| Compound | Symmetry | Theory | Remark | E_form [eV per atom] | experiment |
|---|---|---|---|---|---|
| ScGaN2 | P3m1 | GGA-PBE | doubtful: it includes the strain energy of another functional's geometry | -0.92 | - |
| CaSrHf₂O₆ | P4/mmm | SevenNet-l3i5 (machine-learned potential) | - | -3.31 | - |
| Al₂NP | R3̄m | DFT-LDA | - | -0.65 | - |
| AuAgPdSn | P3m1 | GGA-PBEsol | - | 0.08 | - |
| Sn4SeTe7 | P3m1 | rev-vdW-DF2 | - | -0.07 | - |
| LiPtVO4 | Imma | PBE+U | - | -1.91 | - |
| wurtzite InP | - | GGA-PBE | - | -0.23 | InP (F-43m): formation enthalpy = -75 kJ/mol, or -0.39 eV/atom (298 K, thermochemical tables) |
| ordered CoGe₀.₅Si₀.₅ | P2₁ | MACE-MPA-0 (machine-learned potential) | - | -0.39 | - |
| Fe₂Pt₃Ni₃ | P4mm | GGA-PBE | doubtful: it includes the strain energy of another functional's geometry | -0.14 | - |
| Au3InSb | P2/m | GGA-PBEsol | - | -0.07 | - |
| CuScO₂ | P6̄m2 | PW91 | - | -2.06 | - |
| As2SeTe2 | C2/m | PBE+D3(BJ) | - | 0.00 | - |
| Sc2GaY3N6 | Cm | GGA-PBEsol | - | -1.58 | - |
| CoPt₄Ni₃ | P4mm | GGA-PBEsol | - | -0.04 | - |
| MnFe₂Al | I4/mmm | GGA-PBEsol | - | -0.21 | - |
| CaFeNbO₅ | Cc | PBE+U | - | -2.76 | - |